First-principles data

Task: estimate the AM05 result for fcc iron (remark: not the ground state; doubtful).
Answer: volume per atom 10 Å3/atom
As measured, Fe (Fm-3m) has a volume of 11.89 Å³/atom (diffraction).